{"formula": "Ga2AlN3", "sg": "P63mc", "measured": "Ga2AlN3 (alloy, P63mc): band gap 4.09 eV (film, photoluminescence peak)", "xc": "HSE06+D3(BJ)", "calculated maximum bandgap in the neighbourhood of the Fermi energy [eV]": 3.602, "calculated energy of the lowest unoccupied state relative to the highest occupied state [eV]": 3.602}
{"formula": "TaNbP2", "sg": "Cm", "case": "neutral antisite P on the Ta sublattice (site 1 of 3), 36-atom simulation cell", "xc": "r2SCAN meta-GGA", "near-Fermi-level density of states (DOS, window half-width ≈ 0.4 eV) [states/eV per atom]": 0.312}
{"formula": "Hf2P2S", "sg": "P-3m1", "case": "(10-11) surface, 9.3 Å film", "xc": "DFT (PBE)", "mean NN distance [Å]": 2.474, "slab thickness between the outermost nuclei [Å]": 7.352, "shortest interatomic distance d_min [Å]": 2.312}
{"formula": "HfZrTa2Se8", "sg": "P2/m", "xc": "rev-vdW-DF2", "near-Fermi-level density of states (DOS, window half-width ≈ 0.4 eV) [states/eV per atom]": 0.404}